DFT results

| compound | symmetry | theory | remark | mean atomic volume [Å^3/atom] | measured |
|---|---|---|---|---|---|
| TaNi5PdAl | P4/mmm, tetragonal | PET-OMat-S (machine-learned potential) | - | 12.4 | - |
| Ba3Sr3S2Te2Se2 | P2/m, monoclinic | SevenNet-0 (machine-learned potential) | - | 35.5 | - |
| MnIr5 | Cmmm, orthorhombic | SevenNet-l3i5 (machine-learned potential) | - | 14.1 | - |
| LaPt2ZnSi | P4/nmm | GGA-PBEsol | - | 18.4 | - |
| YZr3 | P63/mmc, hexagonal | r²SCAN | - | 25.4 | - |
| Ni4CuAg | P-1, triclinic | GGA-PBEsol | - | 11.6 | - |
| CuAg3In4Te8 | Cm, monoclinic | GGA-PBEsol | - | 32.3 | - |
| Si2CGe | C2/m, monoclinic | MACE-MPA-0 (machine-learned potential) | - | 16.0 | - |
| USiSe | I4/mmm, tetragonal | GGA-PBEsol | - | 19.6 | - |
| LaWO4 | C2/c, monoclinic | PET-OMAD-S (machine-learned potential) | - | 13.7 | - |
| Ca4MnHgO6 | C2/m | LDA | - | 12.6 | - |
| Ir3Pt | I4/mmm, tetragonal | PET-MAD-S 1.6 (machine-learned potential) | - | 14.5 | - |
| WGa2SbO8 | Cmmm, orthorhombic | r²SCAN | doubtful: the cells may be in different spin or electronic states, so their differences needn't come from the stated change | 10.8 | - |
| Ta2PdAl3 | P63/mmc, hexagonal | r²SCAN | - | 15.4 | - |
| Hg4S3Se | Pm, monoclinic | r²SCAN | - | 26.9 | - |
| GdPdSn | P-62m, hexagonal | GGA-PBEsol | - | 21.5 | GdPdSn (Pnma): volume 22.08 Å³/atom (diffraction) |
| W4Mo3 | R3m, rhombohedral | GGA-PBEsol | - | 15.5 | - |
| AlInCu | Ima2, orthorhombic | r²SCAN | - | 17.0 | - |
| SrCu3Ge2 | C2/m, monoclinic | GGA-PBEsol | - | 17.2 | - |
| IrAlO4 | Cmmm, orthorhombic | r²SCAN | - | 9.8 | - |
| InGa4P2As3 | I-4m2, tetragonal | HSE06 | - | 22.9 | - |
| Zr5Se5O3 | Cm, monoclinic | MACE-MPA-0 (machine-learned potential) | - | 20.8 | - |
| Pb4Sn2S2TeSe3 | Cm | SevenNet-l3i5 (machine-learned potential) | - | 29.1 | - |
| Ba3Sn2 | P43212, tetragonal | GGA-PBEsol | - | 38.3 | - |
| BaAu2GaSi | P4/nmm, tetragonal | MACE-MPA-0 (machine-learned potential) | - | 22.8 | - |
| Rb2K2CdP2 | R-3m, rhombohedral | r2SCAN+D3(BJ) | - | 37.3 | - |
| HfNb5C4 | C2/m | SevenNet-0 (machine-learned potential) | - | 13.5 | - |
| SrRu2O6 | P-31m, trigonal | r²SCAN | - | 13.6 | - |
| Pd3Zn2O8 | C2/m, monoclinic | MACE-MPA-0 (machine-learned potential) | - | 11.8 | - |
| Hf2IrAl3 | P63/mmc | r²SCAN | - | 16.5 | - |
| Zr2CoGe | P21/m | PET-OMat-S (machine-learned potential) | - | 17.9 | - |
| AgPd4Sn | R3, rhombohedral | PET-MAD-S 1.6 (machine-learned potential) | - | 16.2 | - |